DFT results

zircon-type yttrium vanadate
functional: PBE0
formation energy per atom: -3.18 eV atom⁻¹

Ga2S3 in I41/amd
functional: DFT-r2SCAN
formation energy per atom: -0.70 eV atom⁻¹
experiment: Ga2S3 (Cc): formation enthalpy -516 kJ/mol (298 K, thermochemical tables)

Cs2Hf2Te5 in C2/m
functional: r2SCAN+rVV10
formation energy per atom: -1.12 eV atom⁻¹

Sc18Co8Ga4GeSi in P4/mmm
functional: DFT-r2SCAN
formation energy per atom: -0.43 eV atom⁻¹

SnY14Li2Si15 in Pmm2, #25, spin-paired calculation
functional: DFT-r2SCAN
formation energy per atom: -0.81 eV atom⁻¹

Pd6LaCa in P4/mmm, #123
functional: BEEF-vdW
formation energy per atom: -0.69 eV atom⁻¹

Zr5Ge4 in P21/c
functional: DFT-r2SCAN
formation energy per atom: -0.92 eV atom⁻¹

hafnium vanadate in C2, #5
functional: DFT-r2SCAN
formation energy per atom: -2.92 eV atom⁻¹

Be2Ta3Si in Fd-3m, #227
functional: DFT-r2SCAN
formation energy per atom: -0.26 eV atom⁻¹

Mo8La8O35 in P-1, #2
functional: r2SCAN+U
formation energy per atom: -2.77 eV atom⁻¹

CdNa2GeO4 in I-42m, #121
functional: DFT-r2SCAN
formation energy per atom: -1.74 eV atom⁻¹

RePbO4 in Cmcm, #63
functional: DFT-r2SCAN
formation energy per atom: -1.63 eV atom⁻¹

Mn6Si5 in Ibam, #72
functional: DFT-r2SCAN
formation energy per atom: -0.34 eV atom⁻¹

Ir4TiHfSc2 in I4/mmm, #139
functional: DFT-r2SCAN
formation energy per atom: -1.00 eV atom⁻¹

CdHg4Te5 in I-4, #82
functional: r2SCAN+rVV10
formation energy per atom: -0.23 eV atom⁻¹

Ho3PON4 in I4/mcm
functional: DFT-r2SCAN
formation energy per atom: -2.10 eV atom⁻¹

Al7Ru5Mo in P4/nmm, #129
functional: DFT-r2SCAN
formation energy per atom: -0.66 eV atom⁻¹

Sc5Te4Se4 in C2/m, #12
functional: r2SCAN+rVV10
formation energy per atom: -1.57 eV atom⁻¹

Zn3Ni7 in Cmmm, #65
functional: DFT-r2SCAN
formation energy per atom: -0.12 eV atom⁻¹

MnLi31O8SeCl15 in P2, #3
functional: DFT-r2SCAN
formation energy per atom: -1.96 eV atom⁻¹

InCd8Hg4Mg3S16 in P-4m2, #115
functional: HSEsol
formation energy per atom: -0.75 eV atom⁻¹

AlFe3N4 in P-4m2, #115
functional: DFT-r2SCAN
formation energy per atom: -0.49 eV atom⁻¹

BeCu2GeTe4 in I-4, #82
functional: HSEsol
formation energy per atom: -0.27 eV atom⁻¹

Ru6Ca4O19 in I23, #197
functional: DFT-r2SCAN
formation energy per atom: -1.72 eV atom⁻¹